Calculations on PdAu (R-3m) with BLYP yield an atomic volume of 17.7 Å³/atom. Calculations on O8Ti3V (No. 71) (uniaxial strain ∥ [010]: -1%) with PBE yield an atomic volume of 10.4 Å³/atom. With PBE, we obtain for AlLaO6SnTi (No. 216) (uniaxial strain ∥ [111]: +1%) an atomic volume of 11.7 Å³/atom. With GFN1-xTB (tight binding), we obtain for Mo2SSe3 (P-6m2) (remark: doubtful: it relaxed to a cell whose proportions differ from the given one's by over 8%) an atomic volume of 19.6 Å³/atom. With PBE, we obtain for NiAs-type niobium monosulfide (No. 194) an atomic volume of 16.0 Å³/atom. In the lab, it shows a volume of 15.42 Å³/atom (diffraction). Calculations on O9Pb3Ti2Zr (No. 35) with MACE-MPA-0 (machine-learned potential) yield an atomic volume of 14.8 Å³/atom. Calculations on MgSiO3 (C2/m) with rigid-ion Morse (force field) yield an atomic volume of 10.2 Å³/atom. In the lab, MgSiO3 (Pbca) shows a volume of 10.41 Å³/atom (diffraction). With PBEsol, we obtain for Al5As5InP (No. 8) an atomic volume of 23.3 Å³/atom. With PET-MAD-S 1.6 (machine-learned potential), we obtain for GaInN2 (R-3m) (-2.4% biaxial strain in the (0001) plane) an atomic volume of 10.6 Å³/atom. Calculations on AlAs3In6P4 (No. 160) (uniaxial strain ∥ [0001]: +0.5%) with LDA yield an atomic volume of 25.6 Å³/atom. With PBEsol, we obtain for Ge2Ni3PtSi2 (No. 6) an atomic volume of 13.3 Å³/atom. Calculations on scandium oxide (No. 167) with PBEsol yield an atomic volume of 11.5 Å³/atom. In experiments on Sc2O3 (Ia-3), the volume is 11.92 Å³/atom (diffraction). With PBE, we obtain for Cs2AuBiI6 (P4/mmm) an atomic volume of 46.4 Å³/atom. With PBEsol, we obtain for Al6Nb4Si3Zn3 (No. 25) an atomic volume of 15.0 Å³/atom. With PBEsol, we obtain for ordered Mg0.5Zn0.5Ag3 (No. 123) an atomic volume of 16.4 Å³/atom. With r2SCAN, we obtain for LiAc4HgGe2 (R-3m) (+3% uniaxial strain along [0001]) an atomic volume of 31.4 Å³/atom.